{"compound": "Si4TaZr", "space_group": "Pmma", "method": "r2SCAN meta-GGA", "density of electronic states g(E) within roughly 0.4 eV on either side of the Fermi level [states/eV per atom]": 0.358}
{"compound": "AsNb2P", "space_group": "Cm", "method": "GGA-PBE", "remark": "doubtful: it includes the strain energy of another functional's geometry", "enthalpy of formation [eV atom⁻¹]": -0.82}
{"compound": "AlInN4Sc2", "space_group": "P2/m", "method": "GGA-PBE", "atomic volume [Å3/atom]": 11.2}
{"compound": "MnO4Sr2", "space_group": "I4/mmm", "method": "HSE06 hybrid DFT", "remark": "not the ground state", "largest on-site spin moment [μB]": 2.551, "expt.": "ordered moment = 2.42 μB (K2NiF4 type, for Mn, along c, neutron diffraction)"}
{"compound": "BaO6PbZr2", "space_group": "Pmm2", "method": "GGA-PBE", "theoretical bandgap [eV]": 3.35}
{"compound": "HfN2Zr", "space_group": "Fdd2", "method": "PET-OMat-S (machine-learned potential)", "incompressibility [GPa]": 237}
{"compound": "Br5CsIPdRb", "space_group": "Imm2", "method": "r2SCAN meta-GGA", "ρ [g/cm3]": 4.510, "mean nearest-neighbor separation [Å]": 2.807, "a [Å]": 7.670, "unit-cell parameter b [Å]": 7.762, "c-axis lattice parameter [Å]": 10.53, "mean distance between the I site and its first-shell neighbors [Å]": 2.664}
{"compound": "LiORb", "space_group": "P63/mmc", "method": "optB88-vdW", "enthalpy of formation [eV atom⁻¹]": -1.60}
{"compound": "CdBe3F8", "space_group": "C2/m", "method": "DFT-LDA", "remark": "doubtful: it includes the strain energy of another functional's geometry", "enthalpy of formation [eV atom⁻¹]": -2.91}
{"compound": "γ-N4Si3", "space_group": "Fd-3m", "method": "PBE0", "theoretical E_g^dir [eV]": 5.423, "expt.": "band gap = 5.05 eV (γ, spinel, direct)"}
{"compound": "C4Ta3Zr", "space_group": "C2/m", "system": "-0.5% biaxial strain in the (001) plane", "method": "r2SCAN meta-GGA", "atomic volume [Å3/atom]": 11.5}
{"compound": "MgZnO2", "space_group": "R3m", "method": "PET-OMat-S+D3(BJ) (machine-learned potential)", "atomic volume [Å3/atom]": 12.0}
{"compound": "Hf3N4Ti", "space_group": "Pmm2", "system": "-2.25% uniaxial strain along [001]", "method": "GGA-PBE", "atomic volume [Å3/atom]": 11.1}
{"compound": "Ga3InO6", "space_group": "Cm", "method": "GGA-PBEsol", "enthalpy of formation [eV atom⁻¹]": -1.87}
{"compound": "AsSe3Tl3", "space_group": "R3m", "system": "on the lattice of Tl3AsS3", "method": "r2SCAN meta-GGA", "mean nearest-neighbor separation [Å]": 2.709, "mean distance between the Se site and its first-shell neighbors [Å]": 2.391}
{"compound": "MnFeNi", "space_group": "P3m1", "method": "MEAM (force field)", "remark": "without LO-TO splitting", "highest-frequency Γ mode without LO–TO splitting [cm^-1]": 232}
{"compound": "MnP-type NiSi", "space_group": "Pnma", "system": "+2.4% biaxial strain in the (001) plane, other dimensions held", "method": "MACE-MPA-0 (machine-learned potential)", "energy difference ΔE with respect to the unstrained lattice [meV/atom]": 15.56, "direction-averaged in-plane stress σ_ip (positive for tension) [GPa]": 8.056}
{"compound": "KLaO6TiZr", "space_group": "I-4", "system": "+1.5% biaxial strain in the (001) plane", "method": "r2SCAN meta-GGA", "atomic volume [Å3/atom]": 13.1}
{"compound": "BiRuFe2O6", "space_group": "R3", "method": "GGA-PBE", "magnetization M [μB/atom]": 0.10}
{"compound": "Mg4PbSeTe4", "space_group": "R3m", "method": "GGA-PBEsol", "m_e* [mₑ]": 0.66}
{"compound": "O6SeW", "space_group": "P4mm", "method": "DFT-LDA", "remark": "doubtful", "density of electronic states g(E) within roughly 0.2 eV on either side of the Fermi level [states/eV per atom]": 0.051}
{"compound": "fluorite-type LuH2", "space_group": "Fm-3m", "system": "-0.75% biaxial strain in the (110) plane", "method": "PET-OMAD-S (machine-learned potential)", "atomic volume [Å3/atom]": 10.0, "expt.": "unstrained LuH2 (Fm-3m): volume = 10.62 Å³/atom (diffraction)"}
{"compound": "Ge2Si4W3", "space_group": "Cm", "method": "DFT-LDA", "remark": "doubtful", "density of electronic states g(E) within roughly 0.2 eV on either side of the Fermi level [states/eV per atom]": 0.120}
{"compound": "wolframite-type O4ScTa", "space_group": "P2/c", "method": "r2SCAN meta-GGA", "shortest O–X distance (X in the first shell) [Å]": 1.896, "distance from oxygen to the furthest atom in its first coordination sphere [Å]": 2.179}
{"compound": "SrZrO3", "space_group": "Imma", "method": "PET-MAD-S 1.6 (machine-learned potential)", "atomic volume [Å3/atom]": 13.9, "expt.": "SrZrO3 (Pnma): volume = 13.79 Å³/atom (diffraction)"}
{"compound": "N2W", "space_group": "P63/mmc", "system": "-1.2% uniaxial strain along [0001]", "method": "MS2", "theoretical bandgap [eV]": 1.42}
{"compound": "MoSSeTi", "space_group": "P3m1", "method": "r2SCAN meta-GGA", "density of electronic states g(E) within roughly 0.2 eV on either side of the Fermi level [states/eV per atom]": 0.658, "Fermi-surface average of v_F [10⁵ m/s]": 3.996}
{"compound": "AgTlTeO3", "space_group": "Iba2", "system": "+3.38% shear strain between [100] and [010]", "method": "rev-vdW-DF2", "theoretical bandgap [eV]": 2.04}
{"compound": "RbCuTiN2", "space_group": "P-4m2", "system": "-1.6% biaxial strain in the (110) plane", "method": "GGA-PBEsol", "atomic volume [Å3/atom]": 15.9}
{"compound": "Ge4Se3S", "space_group": "Pc", "method": "rev-vdW-DF2", "atomic volume [Å3/atom]": 22.9}
{"compound": "Mo4Ru", "space_group": "I4/mmm", "method": "GGA-PBE", "enthalpy of formation [eV atom⁻¹]": 0.21}
{"compound": "Si7Sn", "space_group": "P-43m", "system": "+1% biaxial strain in the (001) plane", "method": "GFN1-xTB (tight binding)", "atomic volume [Å3/atom]": 23.2}